BaCuO2 (P4/nmm) / HSE06 / maximum site-projected spin moment 0.746 μB
VCdI4 (C2/m) / HSE06+D3(BJ) / maximum site-projected spin moment 2.677 μB
Cd₂FeHgTe₄ (cadmium iron mercury telluride) (Pmm2), under uniaxial strain of +1.5% in the [010] direction / HSE06 / maximum site-projected spin moment 3.637 μB / energy difference ΔE with respect to the unstrained lattice 1.010 meV per atom / applied uniaxial stress (σ > 0 for tension) 0.637 GPa
vanadium monoselenide (P6₃/mmc), under uniaxial strain of +1.6% in the [1-100] direction / HSE06 (remark: not the ground state) / maximum site-projected spin moment 2.735 μB
sodium manganese dioxide (P2/c), ε = +1.5% along [001], all other strain components zero / HSE06 / maximum site-projected spin moment 3.721 μB [expt.: unstrained NaMnO2 (C2/m): ordered moment 2.92 μB (for Mn, neutron powder diffraction)]
Li₂Mn₂SnO₆ (lithium manganese tin oxide) (Cmce) / r²SCAN / maximum site-projected spin moment 3.710 μB
MnZn₃Te₄ (manganese zinc telluride) (R3m), magnetic configuration: parallel / TPSSh / maximum site-projected spin moment 4.331 μB
CaRuO₄ (calcium ruthenium oxide) (I4₁/amd) / OFR2 / maximum site-projected spin moment 0.997 μB
Rb₂MgMnF₆ (rubidium magnesium manganese fluoride) (Fm-3m), AFM, alternating (111) planes / TPSSh / maximum site-projected spin moment 4.636 μB
La₆IrO₁₂ (lanthanum iridium oxide) (R-3) / HSE06 (remark: doubtful: the run may have ended in a false, metastable or unconverged electronic or spin state) / maximum site-projected spin moment 0.619 μB / median optical transition energy 6.485 eV
Ag₂MnGaSe₄ (silver manganese gallium selenide) (C2) / HSE06 / maximum site-projected spin moment 4.258 μB
MgVF₆ (magnesium vanadium fluoride) (C2/m), biaxially strained by +2% in the (100) plane, cell otherwise fixed / PBEsol / maximum site-projected spin moment 0.887 μB / energy difference ΔE with respect to the unstrained lattice 2.664 meV per atom / average in-plane normal stress (+ tensile, − compressive) 1.513 GPa
BaSrCo4O8 (P-3) / PBEsol / maximum site-projected spin moment 2.041 μB
La₃MnAlS₇ (lanthanum manganese aluminum sulfide) (P6₃), ferromagnetic configuration / PBEsol / maximum site-projected spin moment 4.067 μB
Cs₂NpCl₆ (cesium neptunium chloride) (Fm-3m) / PBEsol / maximum site-projected spin moment 2.881 μB / isotropic shear modulus μ (Hill approximation) 4.80 GPa / isotropic Young's modulus in the Voigt–Reuss–Hill (VRH) scheme 12.45 GPa / stiffness matrix element C11 14.59 GPa / stiffness matrix element C12 8.09 GPa / stiffness matrix element C44 6.23 GPa
Ca₄CuO₅ (calcium copper oxide) (I4/m) / SCAN+rVV10 / maximum site-projected spin moment 0.660 μB